AlGaN2 [Ima2] was studied in PET-OMAD-S (machine-learned potential), where its cell volume per atom equals 10.9 Å3/atom. cubic BaO3Ti [Pm-3m] (-0.5% uniaxial strain along [110]) was studied in PET-OMAD-S (machine-learned potential), where its cell volume per atom equals 12.5 Å3/atom. Experimentally, unstrained BaO3Ti (Pm-3m) has a volume of 12.87 Å³/atom (diffraction). AlAs2Ga [P3m1] was studied in AM05, where its cell volume per atom equals 22.9 Å3/atom. GeSi [R3m] was studied in Tersoff (force field), where its cell volume per atom equals 21.3 Å3/atom.